Computed values

According to CAM-B3LYP, monoclinic LuHOSe in P2₁/m, no. 11 has a computed smallest direct gap of 6.619 eV.
According to MACE-MPA-0 (machine-learned potential), La2Sc3In2N7 in R3m has a volume of 13.7 Å³ per atom.
At the DFT (PBEsol) level, tetragonal CaPt₃B in P4mm, no. 99 (keeping the LaPt₃B lattice) shows a density of states within about 0.2 eV of the Fermi level of 0.357 states/eV per atom, a Drude plasma energy (mean over directions) of 4.532 eV, a Drude plasma energy (in the basal plane) of 4.404 eV, a Drude plasma energy (along c) of 4.777 eV, a resistivity times mean free path, ρλ (mean over directions) of 15.12 10⁻¹⁶ Ω m² and a resistivity times mean free path, ρλ (in the basal plane) of 16.88 10⁻¹⁶ Ω m².
At the OFR2 level, zincblende magnesium selenide in F-43m, no. 216 shows a volume of 25.7 Å³ per atom.
At the vdW-DF-C09 level, tetragonal RbCl₂F in P4/mmm, no. 123 shows a formation energy of -1.73 eV per atom.
At the MS1 level, half-Heusler MgPtSb in F-43m shows a formation energy of -0.80 eV per atom.
According to DFT (r2SCAN), cubic Si₅Ge₃ in P-43m, no. 215 has a volume of 21.0 Å³ per atom.
At the optB88-vdW level, tetragonal Mg₂YSi₂ in P4/mmm, no. 123 shows a density of states within about 0.4 eV of the Fermi level of 0.324 states/eV per atom.
According to HSE12s, trigonal Ge₃S₂Se₄ in P-3m1, no. 164 (remark: doubtful) has a computed band gap of 0.25 eV.
At the DFT (r2SCAN) level, orthorhombic CoNi₂IrAl₄ in Pmmm, no. 47 shows a formation energy of -0.72 eV per atom.
At the r2SCAN+SOC level, rhombohedral CsNdS₂ in R-3m, no. 166 shows a largest spin moment on one atom of 2.672 μB and a largest orbital moment on one atom, in size of 0.580 μB.
At the DFT (PBEsol) level, rhombohedral SnGe₃Si₂N₈ in R3m, no. 160 shows a formation energy of -0.32 eV per atom.
At the SevenNet-0 (machine-learned potential) level, tetragonal Ag₂Pd₃Zn in P4/mmm, no. 123 shows a shear modulus (Hill average) of 28.07 GPa, a Young's modulus (Hill average) of 78.48 GPa, an elastic constant C11 of 158.2 GPa, an elastic constant C12 of 100.3 GPa, an elastic constant C13 of 123.8 GPa and an elastic constant C33 of 144.2 GPa.
At the DFT (r2SCAN) level, NaCd2ScSe3S in Cm shows a hole mass (harmonic mean over directions) of 0.966 m_e.
At the DFT (r2SCAN) level, cubic Rb₂NaScCl₆ in Fm-3m, no. 225 (remark: doubtful: two programs disagree under PBEsol) shows a median energy of the optical transitions of 10.18 eV.
According to r2SCAN+D3(BJ)-ATM, hexagonal BaMgOS in P6₃mc, no. 186 has a lowest optical phonon at the zone centre (negative if imaginary) of 53.78 cm⁻¹, a mean electronic relative permittivity of 3.788, a long-wavelength refractive index (mean over directions) of 1.946 and a birefringence (extraordinary less ordinary index) of -0.083.
At the DFT (r2SCAN) level, TiNiIn in P-62m shows a volume of 15.8 Å³ per atom.
According to hybrid DFT (HSE06), gamma-dimagnesium silicate (-3% uniaxial strain parallel to [111]) has a computed band gap of 7.03 eV. Experimentally, unstrained Mg2SiO4 (Pnma) has an optical gap of 8.4 eV (optical absorption and reflectivity).
According to DFT (r2SCAN), rhombohedral YNi₂Ge in R-3m, no. 166 has a density of 7.024 g/cm³, a mean distance to the nearest neighbour of 2.482 Å, a lattice constant a of 4.045 Å, a lattice constant c of 13.96 Å and a mean distance from the Ge site to its 6 nearest neighbours of 2.380 Å.
According to DFT (r2SCAN), tetragonal CuAgHgSnS₄ in I-4, no. 82 has a lattice constant a of 5.737 Å, a lattice constant c of 11.15 Å, a density of 5.604 g/cm³ and a mean distance to the nearest neighbour of 2.378 Å.
According to DFT-LDA, triclinic HfZr₃O₈ in P1, no. 1 (remark: doubtful) has a hole mass (harmonic mean over directions) of 2.611 m_e.
According to PBEsol+DMFT, trigonal CsTiO₆Br in P312, no. 149 has a largest lasting moment of a d shell in the paramagnet of 0.000 μB and a largest instantaneous moment of a d shell of 1.148 μB.
At the PET-OMat-S (machine-learned potential) level, hexagonal TiNbGeC in P-6m2, no. 187 (remark: without LO-TO splitting) shows a highest zone-center phonon of 621 cm⁻¹.
According to hybrid DFT (HSE06), tetragonal BaLaCuS₄ in I4mm, no. 107 (remark: without LO-TO splitting) has a highest zone-center phonon of 289 cm⁻¹.